Calculated properties

BeCd$_2$Se$_2$Te (P3m1, no. 156) | PET-OMAD-S (machine-learned potential) | K$_0$: 53 GPa
bismuth arsenide (R3m, no. 160) | DFT-r2SCAN | lowest Γ-point phonon frequency excluding acoustic modes (imaginary reported as negative): 118.8 cm-1
InGaAs$_2$ (P3m1, no. 156), ε$_{biax}$ = +1.6% in the (0001) plane | GFN1-xTB (tight binding) | elastic strain energy: 4.070 meV/atom | average in-plane normal stress (+ tensile, − compressive): 1.579 GPa
SnGeO$_2$ (P4/nmm, no. 129), +1% [110] uniaxial strain | rev-vdW-DF2 | elastic strain energy: 0.848 meV/atom | applied uniaxial stress (σ > 0 for tension): 1.897 GPa
gamma-YPS | RPBE (remark: doubtful: it includes the strain energy of another functional's geometry) | formation energy from the elements: -3.1 eV/atom
ilmenite-type zinc metagermanate (R$\bar{3}$, no. 148), ε$_{biax}$ = -1% in the (10$\bar{1}$0) plane | PET-OMAD-S (machine-learned potential) | volume: 10 A^3/atom
iridium | DFT-r2SCAN | volume: 14 A^3/atom; vs experimental value: volume 14.15 Å³/atom (diffraction)
SrSn$_3$O$_4$ (Cm, no. 8) | rev-vdW-DF2 | volume: 18 A^3/atom
Ru$_2$GeSi (P2$_1$, no. 4) | DFT-PBE | formation energy from the elements: -0.4 eV/atom
Zn$_2$SnGeO$_6$ (R3, no. 146), under 12 GPa | DFT-PBE | volume: 10 A^3/atom
Li2TaOF5 (P31) | SevenNet-l3i5+D3(BJ) (machine-learned potential) | lowest Γ-point phonon frequency excluding acoustic modes (imaginary reported as negative): 60.60 cm-1
WMoS$_2$Se$_2$ (P$\bar{6}$m2, no. 187) | PBE+D3(BJ) | volume: 19 A^3/atom
SnSi$_2$O$_6$ (C2, no. 5), under 9 GPa | PBE0 | calculated E$_g$^dir: 6.047 eV
Eu$_2$InAl$_3$ (R$\bar{3}$m, no. 166) | DFT-PBEsol | formation energy from the elements: -0.4 eV/atom
Mg$_2$HfZrO$_6$ (P4/mmm, no. 123) | DFT-r2SCAN (remark: without LO-TO splitting) | highest-frequency Γ mode without LO–TO splitting: 873 cm-1
Na2LiAlH6 (Fm-3m) | HSE06@PBE | calculated E$_g$^dir: 3.869 eV
CdHgSSe (P3m1) | Stillinger-Weber (force field) | volume: 26 A^3/atom
Cd$_4$Zn$_3$Te$_7$ (Imm2, no. 44) | PET-OMAD-S+D3(BJ) (machine-learned potential) | volume: 30 A^3/atom
Fe$_2$CoNiB$_2$ (Cm, no. 8) | SevenNet-0 (machine-learned potential) (remark: without LO-TO splitting) | highest-frequency Γ mode without LO–TO splitting: 636 cm-1
CoPd (R-3m), -1% uniaxial strain along [0001] | DFT-PBEsol | density of states within about 0.2 eV of the Fermi energy: 1.096 states/eV per atom | avg. Fermi velocity v$_F$: 3.537 10⁵ m/s | spin polarization near the Fermi level: -74.69 % | highest spin moment of any atom: 1.877 μB | elastic strain energy: 1.420 meV/atom | applied uniaxial stress (σ > 0 for tension): -3.403 GPa; vs experimental value: unstrained CoPd (phase not stated): ordered moment 2 μB (for Co, neutron diffraction)
ZnCdTe$_2$ (P$\bar{4}$m2, no. 115) | DFT-PBEsol | calculated band gap: 0.9 eV
PbGe$_3$ (P$\bar{4}$m2, no. 115) | PET-OMat-S (machine-learned potential) | lowest Γ-point phonon frequency excluding acoustic modes (imaginary reported as negative): 42.95 cm-1
LiTaN$_2$ (R$\bar{3}$m, no. 166) | MACE-MPA-0+D3(BJ) (machine-learned potential) | formation energy from the elements: -1.0 eV/atom
matlockite-type CaFI (P4/nmm) | DFT-PBEsol | lowest Γ-point phonon frequency excluding acoustic modes (imaginary reported as negative): 54.10 cm-1 | direction-averaged optical dielectric constant: 3.857 | n$_{avg}$ (long-wavelength limit, mean over directions): 1.964 | n$_e$ − n$_o$: -0.157
Heusler Ni$_2$MnSn, ε$_{biax}$ = -1.6% in the (111) plane | MACE-MPA-0 (machine-learned potential) | volume: 14 A^3/atom; vs experimental value: unstrained Ni2MnSn (Fm-3m): volume 13.85 Å³/atom (diffraction)
Cs2SiCl3I3 (R3m) | PET-OMat-S (machine-learned potential) | volume: 41 A^3/atom
wolfram (I4/mmm, no. 139) | PET-OMat-S (machine-learned potential) | highest phonon frequency at q = 0 for the cell used in the calculation: 227.0 cm-1
cadmium diiodide, two-dimensional (2D) nanosheet, biaxial in-plane strain ε = +3% | DFT-r2SCAN | ionisation energy: 6.9 eV
WMo$_3$ (C2/m, no. 12), ε$_{biax}$ = -1.5% in the (010) plane | DFT-r2SCAN | volume: 15 A^3/atom
Sb2SeTe2, sheet, +1.6% biaxial strain in its plane | DFT-PBEsol (remark: doubtful) | E$_{vac}$ − E$_{CBM}$: 4.4 eV
Zr$_2$HfN$_3$ (Immm, no. 71) | SevenNet-l3i5 (machine-learned potential) | lowest Γ-point phonon frequency excluding acoustic modes (imaginary reported as negative): 121.0 cm-1
alpha-NaOH (Cmcm), started as P21/m | SevenNet-l3i5+D3(BJ) (machine-learned potential) | formation energy from the elements: -1.4 eV/atom; vs experimental value: formation enthalpy -426.6 kJ/mol, or -1.474 eV/atom (α, 298 K)